## MgTa2O6 (P42/mnm)
r2SCAN results
lattice thermal conductivity along a at 300 K by the Boltzmann equation in r2SCAN: 7.05 W/(m K)
lattice thermal conductivity along b at 300 K by the Boltzmann equation in r2SCAN: 7.05 W/(m K)
lattice thermal conductivity along c at 300 K by the Boltzmann equation in r2SCAN: 6.26 W/(m K)
free path beyond which half of the heat is carried at 300 K by the Boltzmann equation in r2SCAN: 25.2 nm
mean lattice thermal conductivity with one isotope of each element at 300 K by the Boltzmann equation in r2SCAN: 6.81 W/(m K)
share of the heat-carrying phonons' scattering that is by four-phonon collisions at 300 K by the Boltzmann equation in r2SCAN: 12.0 %

## half-Heusler LiMgSb (F-43m)
r2SCAN results
lattice thermal conductivity along a at 300 K by the Boltzmann equation in r2SCAN: 10.70 W/(m K)
lattice thermal conductivity along b at 300 K by the Boltzmann equation in r2SCAN: 10.70 W/(m K)
lattice thermal conductivity along c at 300 K by the Boltzmann equation in r2SCAN: 10.70 W/(m K)
free path beyond which half of the heat is carried at 300 K by the Boltzmann equation in r2SCAN: 117.9 nm
mean lattice thermal conductivity with one isotope of each element at 300 K by the Boltzmann equation in r2SCAN: 10.86 W/(m K)
share of the heat-carrying phonons' scattering that is by four-phonon collisions at 300 K by the Boltzmann equation in r2SCAN: 8.6 %

## MgGa2PbAs4 (I-42m)
r2SCAN+rVV10 results
lattice thermal conductivity along a at 300 K by the Boltzmann equation in r2SCAN: 10.67 W/(m K)
lattice thermal conductivity along b at 300 K by the Boltzmann equation in r2SCAN: 10.67 W/(m K)
lattice thermal conductivity along c at 300 K by the Boltzmann equation in r2SCAN: 9.25 W/(m K)
free path beyond which half of the heat is carried at 300 K by the Boltzmann equation in r2SCAN: 158.1 nm
mean lattice thermal conductivity with one isotope of each element at 300 K by the Boltzmann equation in r2SCAN: 10.27 W/(m K)
share of the heat-carrying phonons' scattering that is by four-phonon collisions at 300 K by the Boltzmann equation in r2SCAN: 10.3 %

## Mg3ZnTe4 (P-43m)
r2SCAN results
lattice thermal conductivity along a at 300 K by the Boltzmann equation in r2SCAN: 11.65 W/(m K)
lattice thermal conductivity along b at 300 K by the Boltzmann equation in r2SCAN: 11.65 W/(m K)
lattice thermal conductivity along c at 300 K by the Boltzmann equation in r2SCAN: 11.65 W/(m K)
free path beyond which half of the heat is carried at 300 K by the Boltzmann equation in r2SCAN: 195.4 nm
mean lattice thermal conductivity with one isotope of each element at 300 K by the Boltzmann equation in r2SCAN: 12.14 W/(m K)
share of the heat-carrying phonons' scattering that is by four-phonon collisions at 300 K by the Boltzmann equation in r2SCAN: 17.5 %

## open-framework Si (Si24) (Cmcm)
r2SCAN results
lattice thermal conductivity along a at 300 K by the Boltzmann equation in r2SCAN: 93.03 W/(m K)
lattice thermal conductivity along b at 300 K by the Boltzmann equation in r2SCAN: 66.43 W/(m K)
lattice thermal conductivity along c at 300 K by the Boltzmann equation in r2SCAN: 35.55 W/(m K)
free path beyond which half of the heat is carried at 300 K by the Boltzmann equation in r2SCAN: 307.9 nm
mean lattice thermal conductivity with one isotope of each element at 300 K by the Boltzmann equation in r2SCAN: 67.75 W/(m K)
share of the heat-carrying phonons' scattering that is by four-phonon collisions at 300 K by the Boltzmann equation in r2SCAN: 6.3 %
observed: Si (diamond cubic, Fd-3m): thermal conductivity = 150 W/(m K) (300 K); Si (diamond, Fd-3m): thermal conductivity = 1.48 W/(cm K) (300 K)

## Ba3ThTe7 (Imm2)
r2SCAN+rVV10 results
lattice thermal conductivity along a at 300 K by the Boltzmann equation in r2SCAN: 0.80 W/(m K)
lattice thermal conductivity along b at 300 K by the Boltzmann equation in r2SCAN: 0.57 W/(m K)
lattice thermal conductivity along c at 300 K by the Boltzmann equation in r2SCAN: 0.65 W/(m K)
free path beyond which half of the heat is carried at 300 K by the Boltzmann equation in r2SCAN: 12.0 nm
mean lattice thermal conductivity with one isotope of each element at 300 K by the Boltzmann equation in r2SCAN: 0.68 W/(m K)
share of the heat-carrying phonons' scattering that is by four-phonon collisions at 300 K by the Boltzmann equation in r2SCAN: 13.2 %

## Hg2GeSiP4 (I-4)
r2SCAN results
lattice thermal conductivity along a at 300 K by the Boltzmann equation in r2SCAN: 2.70 W/(m K)
lattice thermal conductivity along b at 300 K by the Boltzmann equation in r2SCAN: 2.70 W/(m K)
lattice thermal conductivity along c at 300 K by the Boltzmann equation in r2SCAN: 2.39 W/(m K)
free path beyond which half of the heat is carried at 300 K by the Boltzmann equation in r2SCAN: 85.3 nm
mean lattice thermal conductivity with one isotope of each element at 300 K by the Boltzmann equation in r2SCAN: 2.65 W/(m K)
share of the heat-carrying phonons' scattering that is by four-phonon collisions at 300 K by the Boltzmann equation in r2SCAN: 26.0 %

## K3Ge3N5 (P-1)
r2SCAN results
lattice thermal conductivity along a at 300 K by the Boltzmann equation in r2SCAN: 4.06 W/(m K)
lattice thermal conductivity along b at 300 K by the Boltzmann equation in r2SCAN: 3.64 W/(m K)
lattice thermal conductivity along c at 300 K by the Boltzmann equation in r2SCAN: 4.25 W/(m K)
free path beyond which half of the heat is carried at 300 K by the Boltzmann equation in r2SCAN: 50.3 nm
mean lattice thermal conductivity with one isotope of each element at 300 K by the Boltzmann equation in r2SCAN: 3.96 W/(m K)
share of the heat-carrying phonons' scattering that is by four-phonon collisions at 300 K by the Boltzmann equation in r2SCAN: 7.2 %

## thortveitite-type In2Si2O7
r2SCAN results
lattice thermal conductivity along a at 300 K by the Boltzmann equation in r2SCAN: 9.18 W/(m K)
lattice thermal conductivity along b at 300 K by the Boltzmann equation in r2SCAN: 7.82 W/(m K)
lattice thermal conductivity along c at 300 K by the Boltzmann equation in r2SCAN: 10.64 W/(m K)
free path beyond which half of the heat is carried at 300 K by the Boltzmann equation in r2SCAN: 53.3 nm
mean lattice thermal conductivity with one isotope of each element at 300 K by the Boltzmann equation in r2SCAN: 9.30 W/(m K)
share of the heat-carrying phonons' scattering that is by four-phonon collisions at 300 K by the Boltzmann equation in r2SCAN: 12.0 %

## K2CdO2 (Pbcn)
r2SCAN results
lattice thermal conductivity along a at 300 K by the Boltzmann equation in r2SCAN: 1.37 W/(m K)
lattice thermal conductivity along b at 300 K by the Boltzmann equation in r2SCAN: 1.79 W/(m K)
lattice thermal conductivity along c at 300 K by the Boltzmann equation in r2SCAN: 2.41 W/(m K)
free path beyond which half of the heat is carried at 300 K by the Boltzmann equation in r2SCAN: 22.8 nm
mean lattice thermal conductivity with one isotope of each element at 300 K by the Boltzmann equation in r2SCAN: 1.86 W/(m K)
share of the heat-carrying phonons' scattering that is by four-phonon collisions at 300 K by the Boltzmann equation in r2SCAN: 10.0 %

## ThOS (P4/nmm)
r2SCAN results
lattice thermal conductivity along a at 300 K by the Boltzmann equation in r2SCAN: 11.79 W/(m K)
lattice thermal conductivity along b at 300 K by the Boltzmann equation in r2SCAN: 11.79 W/(m K)
lattice thermal conductivity along c at 300 K by the Boltzmann equation in r2SCAN: 6.84 W/(m K)
free path beyond which half of the heat is carried at 300 K by the Boltzmann equation in r2SCAN: 41.2 nm
mean lattice thermal conductivity with one isotope of each element at 300 K by the Boltzmann equation in r2SCAN: 10.18 W/(m K)
share of the heat-carrying phonons' scattering that is by four-phonon collisions at 300 K by the Boltzmann equation in r2SCAN: 3.9 %

## ZrSe5 (Cmcm)
r2SCAN+rVV10 results
remark: without scattering by electrons
lattice thermal conductivity along a at 300 K by the Boltzmann equation in r2SCAN: 4.31 W/(m K)
lattice thermal conductivity along b at 300 K by the Boltzmann equation in r2SCAN: 0.56 W/(m K)
lattice thermal conductivity along c at 300 K by the Boltzmann equation in r2SCAN: 1.76 W/(m K)
mean lattice thermal conductivity with one isotope of each element at 300 K by the Boltzmann equation in r2SCAN: 2.24 W/(m K)
lattice thermal conductivity in its best direction at 300 K by the Boltzmann equation in r2SCAN: 4.31 W/(m K)

## Sr3Ga4O9 (P-1)
r2SCAN results
lattice thermal conductivity along a at 300 K by the Boltzmann equation in r2SCAN: 1.88 W/(m K)
lattice thermal conductivity along b at 300 K by the Boltzmann equation in r2SCAN: 2.32 W/(m K)
lattice thermal conductivity along c at 300 K by the Boltzmann equation in r2SCAN: 2.26 W/(m K)
free path beyond which half of the heat is carried at 300 K by the Boltzmann equation in r2SCAN: 23.9 nm
mean lattice thermal conductivity with one isotope of each element at 300 K by the Boltzmann equation in r2SCAN: 2.14 W/(m K)
share of the heat-carrying phonons' scattering that is by four-phonon collisions at 300 K by the Boltzmann equation in r2SCAN: 18.7 %

## Na2C2O4 (P21/c)
r2SCAN results
lattice thermal conductivity along a at 300 K by the Boltzmann equation in r2SCAN: 1.84 W/(m K)
lattice thermal conductivity along b at 300 K by the Boltzmann equation in r2SCAN: 1.66 W/(m K)
lattice thermal conductivity along c at 300 K by the Boltzmann equation in r2SCAN: 1.60 W/(m K)
free path beyond which half of the heat is carried at 300 K by the Boltzmann equation in r2SCAN: 7.2 nm
mean lattice thermal conductivity with one isotope of each element at 300 K by the Boltzmann equation in r2SCAN: 1.71 W/(m K)
share of the heat-carrying phonons' scattering that is by four-phonon collisions at 300 K by the Boltzmann equation in r2SCAN: 40.6 %

## Sr4HfO6 (R-3c)
r2SCAN results
lattice thermal conductivity along a at 300 K by the Boltzmann equation in r2SCAN: 2.53 W/(m K)
lattice thermal conductivity along b at 300 K by the Boltzmann equation in r2SCAN: 2.53 W/(m K)
lattice thermal conductivity along c at 300 K by the Boltzmann equation in r2SCAN: 3.76 W/(m K)
free path beyond which half of the heat is carried at 300 K by the Boltzmann equation in r2SCAN: 20.2 nm
mean lattice thermal conductivity with one isotope of each element at 300 K by the Boltzmann equation in r2SCAN: 2.95 W/(m K)
share of the heat-carrying phonons' scattering that is by four-phonon collisions at 300 K by the Boltzmann equation in r2SCAN: 8.4 %

## stannite Cu2CdSiTe4 (I-42m)
r2SCAN+rVV10 results
lattice thermal conductivity along a at 300 K by the Boltzmann equation in r2SCAN: 5.43 W/(m K)
lattice thermal conductivity along b at 300 K by the Boltzmann equation in r2SCAN: 5.43 W/(m K)
lattice thermal conductivity along c at 300 K by the Boltzmann equation in r2SCAN: 4.25 W/(m K)
free path beyond which half of the heat is carried at 300 K by the Boltzmann equation in r2SCAN: 116.9 nm
mean lattice thermal conductivity with one isotope of each element at 300 K by the Boltzmann equation in r2SCAN: 5.11 W/(m K)
share of the heat-carrying phonons' scattering that is by four-phonon collisions at 300 K by the Boltzmann equation in r2SCAN: 17.5 %

## InSiSe3 (P-31m)
r2SCAN+rVV10 results
lattice thermal conductivity along a at 300 K by the Boltzmann equation in r2SCAN: 4.24 W/(m K)
lattice thermal conductivity along b at 300 K by the Boltzmann equation in r2SCAN: 4.24 W/(m K)
lattice thermal conductivity along c at 300 K by the Boltzmann equation in r2SCAN: 1.51 W/(m K)
free path beyond which half of the heat is carried at 300 K by the Boltzmann equation in r2SCAN: 54.5 nm
mean lattice thermal conductivity with one isotope of each element at 300 K by the Boltzmann equation in r2SCAN: 3.37 W/(m K)
share of the heat-carrying phonons' scattering that is by four-phonon collisions at 300 K by the Boltzmann equation in r2SCAN: 5.7 %

## AgZnInTe3 (Cm)
r2SCAN+rVV10 results
lattice thermal conductivity along a at 300 K by the Boltzmann equation in r2SCAN: 2.29 W/(m K)
lattice thermal conductivity along b at 300 K by the Boltzmann equation in r2SCAN: 2.70 W/(m K)
lattice thermal conductivity along c at 300 K by the Boltzmann equation in r2SCAN: 2.16 W/(m K)
free path beyond which half of the heat is carried at 300 K by the Boltzmann equation in r2SCAN: 73.4 nm
mean lattice thermal conductivity with one isotope of each element at 300 K by the Boltzmann equation in r2SCAN: 2.42 W/(m K)
share of the heat-carrying phonons' scattering that is by four-phonon collisions at 300 K by the Boltzmann equation in r2SCAN: 29.0 %

## Zn4BeS5 (I-4m2)
r2SCAN results
lattice thermal conductivity along a at 300 K by the Boltzmann equation in r2SCAN: 21.52 W/(m K)
lattice thermal conductivity along b at 300 K by the Boltzmann equation in r2SCAN: 21.52 W/(m K)
lattice thermal conductivity along c at 300 K by the Boltzmann equation in r2SCAN: 15.91 W/(m K)
free path beyond which half of the heat is carried at 300 K by the Boltzmann equation in r2SCAN: 233.3 nm
mean lattice thermal conductivity with one isotope of each element at 300 K by the Boltzmann equation in r2SCAN: 20.79 W/(m K)
share of the heat-carrying phonons' scattering that is by four-phonon collisions at 300 K by the Boltzmann equation in r2SCAN: 11.9 %

## BaY2O4 (Pnma)
r2SCAN results
lattice thermal conductivity along a at 300 K by the Boltzmann equation in r2SCAN: 3.97 W/(m K)
lattice thermal conductivity along b at 300 K by the Boltzmann equation in r2SCAN: 8.62 W/(m K)
lattice thermal conductivity along c at 300 K by the Boltzmann equation in r2SCAN: 3.38 W/(m K)
free path beyond which half of the heat is carried at 300 K by the Boltzmann equation in r2SCAN: 31.2 nm
mean lattice thermal conductivity with one isotope of each element at 300 K by the Boltzmann equation in r2SCAN: 5.34 W/(m K)
share of the heat-carrying phonons' scattering that is by four-phonon collisions at 300 K by the Boltzmann equation in r2SCAN: 5.1 %
observed: thermal conductivity = 3.9 W/(m K) (polycrystal, 88% dense, 298 K, laser flash with Neumann-Kopp heat capacity), thermal conductivity = 3.1 W/(m K) (orthorhombic, 298 K)

## wurtzite-derived Mg2SbN3
r2SCAN+rVV10 results
lattice thermal conductivity along a at 300 K by the Boltzmann equation in r2SCAN: 38.51 W/(m K)
lattice thermal conductivity along b at 300 K by the Boltzmann equation in r2SCAN: 39.49 W/(m K)
lattice thermal conductivity along c at 300 K by the Boltzmann equation in r2SCAN: 48.75 W/(m K)
free path beyond which half of the heat is carried at 300 K by the Boltzmann equation in r2SCAN: 243.8 nm
mean lattice thermal conductivity with one isotope of each element at 300 K by the Boltzmann equation in r2SCAN: 43.85 W/(m K)
share of the heat-carrying phonons' scattering that is by four-phonon collisions at 300 K by the Boltzmann equation in r2SCAN: 2.4 %

## Ba3BiN (P63/mmc)
r2SCAN results
lattice thermal conductivity along a at 300 K by the Boltzmann equation in r2SCAN: 0.71 W/(m K)
lattice thermal conductivity along b at 300 K by the Boltzmann equation in r2SCAN: 0.71 W/(m K)
lattice thermal conductivity along c at 300 K by the Boltzmann equation in r2SCAN: 2.36 W/(m K)
free path beyond which half of the heat is carried at 300 K by the Boltzmann equation in r2SCAN: 6.7 nm
mean lattice thermal conductivity with one isotope of each element at 300 K by the Boltzmann equation in r2SCAN: 1.26 W/(m K)
share of the heat-carrying phonons' scattering that is by four-phonon collisions at 300 K by the Boltzmann equation in r2SCAN: 15.8 %

## NaLa6OsI12 (R-3)
r2SCAN results
remark: without scattering by spins
lattice thermal conductivity along a at 300 K by the Boltzmann equation in r2SCAN: 0.47 W/(m K)
lattice thermal conductivity along b at 300 K by the Boltzmann equation in r2SCAN: 0.47 W/(m K)
lattice thermal conductivity along c at 300 K by the Boltzmann equation in r2SCAN: 0.46 W/(m K)
mean lattice thermal conductivity with one isotope of each element at 300 K by the Boltzmann equation in r2SCAN: 0.46 W/(m K)
lattice thermal conductivity in its best direction at 300 K by the Boltzmann equation in r2SCAN: 0.47 W/(m K)

## stannite-type Cu2ZnGeS4
r2SCAN results
lattice thermal conductivity along a at 300 K by the Boltzmann equation in r2SCAN: 9.76 W/(m K)
lattice thermal conductivity along b at 300 K by the Boltzmann equation in r2SCAN: 9.76 W/(m K)
lattice thermal conductivity along c at 300 K by the Boltzmann equation in r2SCAN: 8.49 W/(m K)
free path beyond which half of the heat is carried at 300 K by the Boltzmann equation in r2SCAN: 171.0 nm
mean lattice thermal conductivity with one isotope of each element at 300 K by the Boltzmann equation in r2SCAN: 9.44 W/(m K)
share of the heat-carrying phonons' scattering that is by four-phonon collisions at 300 K by the Boltzmann equation in r2SCAN: 14.0 %

## chalcopyrite ZnGeP2
r2SCAN+rVV10 results
lattice thermal conductivity along a at 300 K by the Boltzmann equation in r2SCAN: 44.03 W/(m K)
lattice thermal conductivity along b at 300 K by the Boltzmann equation in r2SCAN: 44.03 W/(m K)
lattice thermal conductivity along c at 300 K by the Boltzmann equation in r2SCAN: 42.58 W/(m K)
free path beyond which half of the heat is carried at 300 K by the Boltzmann equation in r2SCAN: 494.7 nm
mean lattice thermal conductivity with one isotope of each element at 300 K by the Boltzmann equation in r2SCAN: 47.69 W/(m K)
share of the heat-carrying phonons' scattering that is by four-phonon collisions at 300 K by the Boltzmann equation in r2SCAN: 9.4 %
observed: thermal conductivity = 35 W/(m K) (single crystal, in the basal plane), thermal conductivity = 36 W/(m K) (along c, 300 K)

## LuTiSbO6 (P312)
r2SCAN results
lattice thermal conductivity along a at 300 K by the Boltzmann equation in r2SCAN: 9.10 W/(m K)
lattice thermal conductivity along b at 300 K by the Boltzmann equation in r2SCAN: 9.10 W/(m K)
lattice thermal conductivity along c at 300 K by the Boltzmann equation in r2SCAN: 8.04 W/(m K)
free path beyond which half of the heat is carried at 300 K by the Boltzmann equation in r2SCAN: 55.8 nm
mean lattice thermal conductivity with one isotope of each element at 300 K by the Boltzmann equation in r2SCAN: 8.77 W/(m K)
share of the heat-carrying phonons' scattering that is by four-phonon collisions at 300 K by the Boltzmann equation in r2SCAN: 4.2 %

## Ca4Sb2Te (I-42d)
r2SCAN results
lattice thermal conductivity along a at 300 K by the Boltzmann equation in r2SCAN: 1.47 W/(m K)
lattice thermal conductivity along b at 300 K by the Boltzmann equation in r2SCAN: 1.47 W/(m K)
lattice thermal conductivity along c at 300 K by the Boltzmann equation in r2SCAN: 1.68 W/(m K)
free path beyond which half of the heat is carried at 300 K by the Boltzmann equation in r2SCAN: 19.1 nm
mean lattice thermal conductivity with one isotope of each element at 300 K by the Boltzmann equation in r2SCAN: 1.55 W/(m K)
share of the heat-carrying phonons' scattering that is by four-phonon collisions at 300 K by the Boltzmann equation in r2SCAN: 5.9 %

## CaAgAs (Pnma)
r2SCAN results
lattice thermal conductivity along a at 300 K by the Boltzmann equation in r2SCAN: 1.00 W/(m K)
lattice thermal conductivity along b at 300 K by the Boltzmann equation in r2SCAN: 1.34 W/(m K)
lattice thermal conductivity along c at 300 K by the Boltzmann equation in r2SCAN: 1.04 W/(m K)
free path beyond which half of the heat is carried at 300 K by the Boltzmann equation in r2SCAN: 28.9 nm
mean lattice thermal conductivity with one isotope of each element at 300 K by the Boltzmann equation in r2SCAN: 1.13 W/(m K)
share of the heat-carrying phonons' scattering that is by four-phonon collisions at 300 K by the Boltzmann equation in r2SCAN: 12.0 %

## chalcopyrite MgSiAs2
r2SCAN results
lattice thermal conductivity along a at 300 K by the Boltzmann equation in r2SCAN: 20.92 W/(m K)
lattice thermal conductivity along b at 300 K by the Boltzmann equation in r2SCAN: 20.92 W/(m K)
lattice thermal conductivity along c at 300 K by the Boltzmann equation in r2SCAN: 21.35 W/(m K)
free path beyond which half of the heat is carried at 300 K by the Boltzmann equation in r2SCAN: 232.0 nm
mean lattice thermal conductivity with one isotope of each element at 300 K by the Boltzmann equation in r2SCAN: 21.30 W/(m K)
share of the heat-carrying phonons' scattering that is by four-phonon collisions at 300 K by the Boltzmann equation in r2SCAN: 10.8 %

## FeAl2Se4 (P-3m1)
r2SCAN+rVV10 results
remark: without scattering by spins
lattice thermal conductivity along a at 300 K by the Boltzmann equation in r2SCAN: 6.35 W/(m K)
lattice thermal conductivity along b at 300 K by the Boltzmann equation in r2SCAN: 6.35 W/(m K)
lattice thermal conductivity along c at 300 K by the Boltzmann equation in r2SCAN: 0.97 W/(m K)
mean lattice thermal conductivity with one isotope of each element at 300 K by the Boltzmann equation in r2SCAN: 4.64 W/(m K)
lattice thermal conductivity in r2SCAN with dispersion forces at 300 K in the best direction: 6.4 W/(m K)

## double perovskite Ba2InTaO6
r2SCAN results
lattice thermal conductivity along a at 300 K by the Boltzmann equation in r2SCAN: 6.65 W/(m K)
lattice thermal conductivity along b at 300 K by the Boltzmann equation in r2SCAN: 6.65 W/(m K)
lattice thermal conductivity along c at 300 K by the Boltzmann equation in r2SCAN: 6.65 W/(m K)
free path beyond which half of the heat is carried at 300 K by the Boltzmann equation in r2SCAN: 13.9 nm
mean lattice thermal conductivity with one isotope of each element at 300 K by the Boltzmann equation in r2SCAN: 6.69 W/(m K)
share of the heat-carrying phonons' scattering that is by four-phonon collisions at 300 K by the Boltzmann equation in r2SCAN: 14.0 %

## Sr3Ga2O6 (I4/mmm)
r2SCAN results
lattice thermal conductivity along a at 300 K by the Boltzmann equation in r2SCAN: 6.21 W/(m K)
lattice thermal conductivity along b at 300 K by the Boltzmann equation in r2SCAN: 6.21 W/(m K)
lattice thermal conductivity along c at 300 K by the Boltzmann equation in r2SCAN: 4.54 W/(m K)
free path beyond which half of the heat is carried at 300 K by the Boltzmann equation in r2SCAN: 17.0 nm
mean lattice thermal conductivity with one isotope of each element at 300 K by the Boltzmann equation in r2SCAN: 5.67 W/(m K)
share of the heat-carrying phonons' scattering that is by four-phonon collisions at 300 K by the Boltzmann equation in r2SCAN: 7.1 %